Calculated properties

formula; symmetry; system; theory; remark; result; expt.
zircon-type lutetium orthovanadate; -; under 6 GPa pressure; DFT (r2SCAN); -; "cell length a 6.920 angstrom; length of lattice vector c 6.159 angstrom; mass density 6.529 g/cc; mean nearest-neighbor separation 1.780 angstrom; mean bond length between the Lu site and its 8 nearest neighbours 2.294 angstrom"; "LuVO4 (I41/amd) at ambient pressure: a = 7.025, c = 6.235 Å (powder); LuVO4 (zircon-type, I41/amd): density 6.266 g/cm³ (single crystal, 296 K, X-ray density, single-crystal X-ray diffraction)"
Sc2N; P63mc; +1.2% biaxial strain in the (11-20) plane; DFT (r2SCAN); -; "cell length a 3.251 angstrom; length of lattice vector c 10.83 angstrom; mass density 3.515 g/cc; mean nearest-neighbor separation 2.219 angstrom; minimum first-shell distance around N 2.205 angstrom; longest center-to-vertex distance in the N coordination polyhedron 2.270 angstrom"; -
GaSi₃C₃N; Pm; -; DFT (r2SCAN); -; "cell length a 5.073 angstrom; lattice constant b 3.093 angstrom; length of lattice vector c 5.366 angstrom; mass density 4.025 g/cc; mean nearest-neighbor separation 1.860 angstrom; lattice angle β of the conventional cell 90.25 degrees"; -
monoclinic HfO2; P21/c; at 4 GPa; DFT (r2SCAN); -; "cell length a 5.047 angstrom; lattice constant b 5.157 angstrom; length of lattice vector c 5.202 angstrom; mass density 10.46 g/cc; mean nearest-neighbor separation 2.058 angstrom; minimum first-shell distance around Hf 2.029 angstrom"; "HfO2 (P21/c): a = 5.116, b = 5.172, c = 5.295 Å (on the paper's own axes); HfO2 (monoclinic, baddeleyite type, P21/c) at ambient pressure: density 10.108 g/cm³ (298 K, X-ray density)"
SrZnB₂O₅; C2; -; DFT (r2SCAN); -; "cell length a 6.213 angstrom; lattice constant b 9.063 angstrom; length of lattice vector c 3.816 angstrom; mass density 3.975 g/cc; mean nearest-neighbor separation 1.563 angstrom; lattice angle β of the conventional cell 98.06 degrees"; -
cubic scandium fluoride; -; -; DFT (r2SCAN); -; "cell length a 4.030 angstrom; mass density 2.586 g/cc; mean nearest-neighbor separation 2.015 angstrom"; a = 4.01 Å (cubic, A-site-vacant perovskite), density 2.5 g/cm³
Cs4Ca2Te3S; Cm; -; DFT (r2SCAN); -; "cell length a 16.75 angstrom; lattice constant b 7.591 angstrom; length of lattice vector c 8.302 angstrom; mass density 3.594 g/cc; mean nearest-neighbor separation 3.191 angstrom; lattice angle β of the conventional cell 116.0 degrees"; -
LiCdSb; F-43m; -; DFT (r2SCAN); -; "cell length a 6.683 angstrom; mass density 5.366 g/cc; mean nearest-neighbor separation 2.894 angstrom"; -
TeSe₂; C2; -1.5% (010) biaxial strain; r2SCAN+D3(BJ); doubtful: two programs disagree under rev-vdW-DF2; "cell length a 7.522 angstrom; lattice constant b 4.331 angstrom; length of lattice vector c 5.251 angstrom; mean nearest-neighbor separation 2.483 angstrom; minimum first-shell distance around Se 2.427 angstrom; longest center-to-vertex distance in the Se coordination polyhedron 2.594 angstrom"; -
HfNiP; P6̄m2; +2.4% (0001) biaxial strain; DFT (r2SCAN); -; "cell length a 3.811 angstrom; length of lattice vector c 3.505 angstrom; mass density 10.10 g/cc; mean nearest-neighbor separation 2.405 angstrom; minimum first-shell distance around P 2.200 angstrom; longest center-to-vertex distance in the P coordination polyhedron 2.200 angstrom"; -
V₃W₂Al; P4/mmm; -; DFT (r2SCAN); -; "cell length a 3.124 angstrom; length of lattice vector c 8.861 angstrom; mass density 10.52 g/cc; mean nearest-neighbor separation 2.633 angstrom"; -
ordered In₀.₆Ga₀.₄P; I4̄m2; -; DFT (r2SCAN); -; "cell length a 4.038 angstrom; length of lattice vector c 28.78 angstrom; mass density 4.521 g/cc; mean nearest-neighbor separation 2.453 angstrom"; -
MoSbBi; I4/mmm; under 1 GPa pressure; rVV10; -; "cell length a 3.280 angstrom; length of lattice vector c 28.92 angstrom; mass density 9.110 g/cc; mean nearest-neighbor separation 2.919 angstrom; minimum first-shell distance around Bi 3.108 angstrom; longest center-to-vertex distance in the Bi coordination polyhedron 3.280 angstrom"; -
Cs₂InCl₅; I4mm; -; DFT (r2SCAN); -; "cell length a 7.735 angstrom; length of lattice vector c 9.795 angstrom; mass density 3.162 g/cc; mean nearest-neighbor separation 2.747 angstrom"; -
TiTa₂Nb₃; P4/mmm; uniaxially strained by -3% along [110]; DFT (r2SCAN); -; "cell length a 3.281 angstrom; length of lattice vector c 9.915 angstrom; mass density 10.72 g/cc; mean nearest-neighbor separation 2.793 angstrom; minimum first-shell distance around Nb 2.783 angstrom; longest center-to-vertex distance in the Nb coordination polyhedron 2.907 angstrom"; -
Ga₃Al₂Bi₃Sb₂; C2; +0.8% (001) biaxial strain; DFT (r2SCAN); -; "cell length a 14.13 angstrom; lattice constant b 6.326 angstrom; length of lattice vector c 9.948 angstrom; mass density 6.040 g/cc; mean nearest-neighbor separation 2.701 angstrom; minimum first-shell distance around Ga 2.675 angstrom"; -
Ca₂Co₃Au; R3̄m; -; DFT (r2SCAN); -; "cell length a 5.053 angstrom; length of lattice vector c 13.93 angstrom; mass density 7.339 g/cc; mean nearest-neighbor separation 2.717 angstrom"; -
BeZnTe₂; Pmc2₁; -; DFT (r2SCAN); -; "cell length a 4.139 angstrom; lattice constant b 7.201 angstrom; length of lattice vector c 6.843 angstrom; mass density 5.367 g/cc; mean nearest-neighbor separation 2.501 angstrom; Te–neighbour distance averaged over the 4 closest atoms 2.551 angstrom"; -
B19 TiAu martensite; -; +1% (001) biaxial strain; DFT (r2SCAN); -; "cell length a 4.653 angstrom; lattice constant b 2.991 angstrom; length of lattice vector c 4.897 angstrom; mass density 11.93 g/cc; mean nearest-neighbor separation 2.849 angstrom; minimum first-shell distance around Au 2.849 angstrom"; TiAu (orthorhombic Pmma): a = 4.622, b = 2.914, c = 4.897 Å (5 K, neutron powder diffraction, on the paper's own axes)
TiPt6Pd; P4/mmm; +1% biaxial strain in the (001) plane; DFT (r2SCAN); -; "cell length a 5.613 angstrom; length of lattice vector c 3.861 angstrom; mass density 18.09 g/cc; mean nearest-neighbor separation 2.755 angstrom; minimum first-shell distance around Ti 2.740 angstrom; longest center-to-vertex distance in the Ti coordination polyhedron 2.806 angstrom"; -
θ-manganese mononitride; -; -; DFT (r2SCAN); -; "cell length a 2.976 angstrom; length of lattice vector c 4.145 angstrom; mass density 6.235 g/cc; mean nearest-neighbor separation 2.073 angstrom; minimum first-shell distance around N 2.073 angstrom; longest center-to-vertex distance in the N coordination polyhedron 2.105 angstrom"; a = 2.994, c = 4.175 Å (synchrotron powder X-ray diffraction)
Ga2AlP2As; P-3m1; at 4.5 GPa; DFT (PBEsol); -; "cell length a 3.548 angstrom; length of lattice vector c 8.986 angstrom; mass density 5.141 g/cc; mean nearest-neighbor separation 2.512 angstrom; minimum first-shell distance around Ga 2.485 angstrom; longest center-to-vertex distance in the Ga coordination polyhedron 2.632 angstrom"; -
TiSiC₂; P6₃mc; under 10 GPa pressure; DFT (r2SCAN); -; "cell length a 3.184 angstrom; length of lattice vector c 10.15 angstrom; mass density 3.726 g/cc; mean nearest-neighbor separation 1.887 angstrom; minimum first-shell distance around Si 1.846 angstrom; longest center-to-vertex distance in the Si coordination polyhedron 1.908 angstrom"; -
PbSn₅Se₆; C2/m; -; DFT (r2SCAN); -; "cell length a 7.402 angstrom; lattice constant b 12.81 angstrom; length of lattice vector c 7.401 angstrom; mass density 6.397 g/cc; mean nearest-neighbor separation 2.991 angstrom; lattice angle β of the conventional cell 109.5 degrees"; -